DFT results

perovskite-type BNdRh3; WC; magnetic moment 0.50 μ_B/atom; vs experimental value: saturation moment per atom = 0.46 μB (polycrystal, magnetization at 2 K in 120 kOe)
Ir$_2$CoPtSi$_2$ (space group P3m1); DFT-r2SCAN; D$_{calc}$ 14.41 g/cm3; nearest-neighbor distance averaged over all atoms 2.427 Å; a-axis lattice constant 4.025 Å; c lattice constant 11.41 Å; average first-shell bond length around the Pt site 2.780 Å
Sn3PtS6Se2 (space group P3m1); r2SCAN+D3(BJ); harmonic mean of the directional hole effective masses 1.625 m0
Ba$_2$CuSi$_2$O$_7$ (space group P$\bar{4}$2$_1$m); PBEsol+U; magnetic moment 0.08 μ_B/atom
Sn$_4$SSe$_3$ (space group C2/m), -0.8% [001] uniaxial strain; MS0; energy difference ΔE with respect to the unstrained lattice 0.367 meV atom⁻¹; applied uniaxial stress (σ > 0 for tension) -0.540 GPa
Li$_{12}$As$_2$BiP (space group Imm2), -3.6% [010] uniaxial strain, lateral dimensions fixed; r2SCAN+D4 (remark: doubtful); harmonic mean of the directional hole effective masses 0.448 m0
Al5PAs4 (space group R-3m), +3.6% uniaxial strain along [0001], other dimensions held; MVS; average DOS within approximately ±0.2 eV of the Fermi level 0.261 states/eV per atom
Na$_2$BeGeAs$_2$ (space group P3m1); AK13; direction-averaged optical dielectric constant 7.104; absorption edge at α = 10 μm⁻¹ 2.649 eV; 589 nm reflectivity 25.35 %; refractive index n (λ = 589 nm) 3.028; optical constant k at λ = 589 nm 0.000; refractive index n (λ = 193 nm) 1.746